When Fe2ZnGeO6 (R3, No. 146) is calculated with r2SCAN+U, the max. atomic moment is 3.94 μ_B, the saturation magnetization is 0.00 T and the energy change from FM to the most stable non-FM ordering is -149 meV per magnetic atom.
We ran r2SCAN on tetragonal Fe2B (I4/mcm, No. 140) and found that its average volume per atom is 9.2 Å^3/atom. Experiment gives it a volume of 9.24 Å³/atom (diffraction).
When ordered CuIn0.5Ga0.5O2 (R-3m, No. 166) is calculated with HSE06, the theoretical minimum vertical gap between the valence and conduction bands is 3.02 eV, the ρ_calc is 6.32 g cm⁻³ and the energy relative to competing phases is 53 meV atom⁻¹.
We ran r2SCAN on Ti2CS (P63/mmc) and found that its ρ_calc is 4.66 g cm⁻³, its energy relative to competing phases is -55 meV atom⁻¹, its atomisation energy per atom is 6.41 eV per atom and its electronic density of states at the Fermi level N(EF) is 0.24 per eV per atom. In the lab, Ti2CS (P63/mmc) shows a density of 4.6 g/cm³ (211 MAX phase).
We ran r2SCAN+rVV10 on SnMnCs2Cl6 (P4/mmm, No. 123) and found that its conduction-band density of states effective mass is 0.67 m_0, its m*e along the lightest axis is 0.38 m_0, its maximum directional electron effective mass is 0.93 m_0, its splitting between the lowest and next conduction bands at the conduction band minimum is 0.16 eV, its DOS effective mass md* for holes is 0.37 m_0 and its minimum eigenvalue of the hole effective-mass tensor is 0.12 m_0.
We ran r2SCAN on Sn3Zr5 (P63/mcm, No. 193) and found that its average volume per atom is 22.8 Å^3/atom.
When Ta8Co2BaSe8 (P42/m, No. 84) is calculated with PBEsol, the average volume per atom is 32.6 Å^3/atom.
We ran r2SCAN, of the electrons alone, at long wavelengths on InGa3Se6 (P1) and found that its refr. index is 2.634 and its optical anisotropy Δn is 0.085.
When BeHfB (P63/mmc, No. 194) is calculated with linear response in PBEsol, the electron-phonon coupling constant is 0.40.
We ran r2SCAN+rVV10 on AuNdAs2 (I-4m2, No. 119) (remark: 4f moments left out) and found that its net magnetic moment μ is 0.00 Bohr magnetons per atom.
We ran a calculation of effective masses (r2SCAN on HSE06's structure, without spin-orbit coupling) on KLiO (Cmce) and found that its minimum eigenvalue of the hole effective-mass tensor is 2.45 m_0, its splitting between the top two valence bands at the VBM is 0.01 eV, its smallest vertical gap to the next band up among states near the conduction band edge is 1.27 eV and its minimum energy spacing between the highest and second-highest valence bands near the band edge is 0.00 eV.
We ran PBEsol on In2Mg2Li (Cmcm, No. 63) and found that its ρ_calc is 4.46 g cm⁻³ and its electronic density of states at the Fermi level N(EF) is 0.30 per eV per atom.